Within DFT-r2SCAN, potassium hexachlorotitanate (K₂TiCl₆) in P3̄m1, no. 164 is found to have a theoretical minimum direct energy gap of 2.377 eV.
Within PET-OMat-S (machine-learned potential), ordered Zr₀.₅Ti₀.₅Si in Pmc2₁, no. 26 is found to have an E_f of -0.82 eV per atom.
Li₂Ga in Cmcm, no. 63 was studied in DFT-PBEsol (remark: doubtful), where its unit-cell parameter a equals 4.478 Å, its cell parameter along the b axis equals 9.317 Å, its length of lattice vector c equals 4.303 Å and its mean nearest-neighbor separation equals 2.627 Å. In the lab, it shows a = 4.562, b = 9.542, c = 4.364 Å (diffraction, on the paper's own axes).
Within SOGGA, Cd4S3Se in Pmm2 is found to have a theoretical minimum direct energy gap of 0.833 eV.
nickel trialuminide (NiAl₃) in Cmcm, no. 63 was studied in r2SCAN+SOC, where its V/N equals 14.4 Å³/atom.
Pb₃SnSeTe₃ in P4/mmm, no. 123 (+3% isotropic strain within the (001) plane) was studied in optB88-vdW, where its lowest optical phonon frequency at Γ (imaginary shown as negative) equals -70.59 cm^-1.
NbPd in Pmma (on the lattice of VPd) was studied in DFT-r2SCAN, where its lowest optical phonon frequency at Γ (imaginary shown as negative) equals 101.4 cm^-1.
Within DFT-r2SCAN, ZrNiCuSi₂ in I4̄m2, no. 119 (+2.4% [100] uniaxial strain, lateral dimensions fixed) is found to have a mean nearest-neighbor separation of 2.422 Å, a d_min(Si–first shell) of 2.296 Å and a longest Si bond length in the first coordination shell of 2.326 Å.
Within DFT-r2SCAN, K3GeSe3 in C2/m (-3.6% biaxial strain in the (010) plane) is found to have a low-frequency dielectric constant of 7.9.
Within DFT-r2SCAN, B4 magnesium selenide (+2.4% isotropic strain within the (112̄0) plane) is found to have a strain energy of 7.155 meV per atom and a mean in-plane normal stress in the tension-positive convention of 1.874 GPa.
Within PET-OMAD-S (machine-learned potential), Pd₂In in R3m, no. 160 is found to have a bulk modulus of 129 GPa.
Within DFT-PBEsol, InAl₂NP₂ in Imm2, no. 44 is found to have a bulk modulus of 100 GPa.